orthorhombic ordered Cd₀.₈Mg₀.₂Se₀.₈Te₀.₂ (Imm2)
functional: mBEEF
me*: 0.14 m_0

Sc3GaN4 (I4/mmm)
functional: HSE06
theoretical band gap: 1.6 eV

Sr3As2 (P-3m1)
functional: r2SCAN
remark: doubtful: it relaxed to a cell whose proportions differ from the given one's by over 8%
harmonic average of the effective mass of holes over crystal directions: 0.444 m_0
Hill-averaged shear modulus GH: 11.86 GPa
modulus of elasticity (Hill average): 30.66 GPa
elastic stiffness coefficient c11: 66.48 GPa
elastic stiffness coefficient c12: 30.95 GPa

orthorhombic yttrium tungsten oxide YWO₄ (Cmmm), under biaxial strain of -3% in the (001) plane
functional: PBEsol
atomic volume: 12 Å³/atom

rhombohedral ordered Cd₀.₅Hg₀.₅Se₀.₅Te₀.₅ (R3m), (0001) biaxial strain, ε∥ = +3%, ε⊥ = 0
functional: HSE12
theoretical smallest direct gap: 0.414 eV
E_strain: 17.93 meV atom⁻¹
average in-plane stress (tensile positive): 2.796 GPa

Sc6Zn2HgAl3 (Cmmm)
functional: PET-OMAD-S (machine-learned potential)
Hill-averaged shear modulus GH: 39.65 GPa
modulus of elasticity (Hill average): 101.2 GPa
frequency of the highest optical mode at Γ in the computed cell: 301.5 cm^-1
mixing energy relative to Sc₂ZnAl and Sc₂HgAl in the P4/mmm structure: 5.139 meV atom⁻¹
isotropic Poisson ratio (VRH): 0.277
longitudinal sound velocity vl (polycrystalline): 5.077 km s⁻¹

trigonal Pd-Ag-Au compound Pd₉Ag₂Au (P3̄m1)
functional: PET-OMat-S (machine-learned potential)
Hill-averaged shear modulus GH: 44.54 GPa
modulus of elasticity (Hill average): 121.7 GPa
frequency of the highest optical mode at Γ in the computed cell: 200.8 cm^-1
mixing energy relative to Pd₃Ag and Pd₃Au in the Pm3̄m structure: -1.721 meV atom⁻¹
isotropic Poisson ratio (VRH): 0.366
longitudinal sound velocity vl (polycrystalline): 4.204 km s⁻¹

tetragonal calcium tin arsenide Ca₄SnAs (P4/mmm)
functional: PET-OMat-S (machine-learned potential)
formation energy from the elements: -0.8 eV/atom

ZnO (F-43m)
functional: PET-OMAD-S (machine-learned potential)
atomic volume: 12 Å³/atom
experiment: ZnO (P63mc): volume 11.90 Å³/atom (293 K, diffraction)

tetragonal yttrium scandium indium nitride YScIn₂N₄ (P4/mmm), under biaxial strain of +1.2% in the (001) plane
functional: PBEsol
E_strain: 3.736 meV atom⁻¹
average in-plane stress (tensile positive): 3.690 GPa

Al3InSe4 (Pm-3m)
functional: MACE-MPA-0 (machine-learned potential)
atomic volume: 22 Å³/atom

rhombohedral silver gold selenide Ag₃AuSe₂ (R32)
functional: r2SCAN+SOC
remark: doubtful: the gap is so narrow that the bands may be crossed or inverted
theoretical smallest direct gap: 0.714 eV
experiment: Ag3AuSe2 (I4132): band gap 0.9 eV (powder, diffuse reflectance)

rhombohedral cesium sodium lithium antimonide CsNaLiSb (R3m)
functional: B3PW91
atomic volume: 39 Å³/atom

tetragonal ordered Ga₀.₈Al₀.₂Sb (I4̄)
functional: PBEsol
lowest q = 0 optical phonon frequency ν_opt (minus sign if imaginary): 66.02 cm^-1

BaCa4Cd (P4/mmm)
functional: HSEsol
atomic volume: 40 Å³/atom

orthorhombic calcium zinc sulfide CaZn₃S₄ (Amm2)
functional: SevenNet-0 (machine-learned potential)
atomic volume: 23 Å³/atom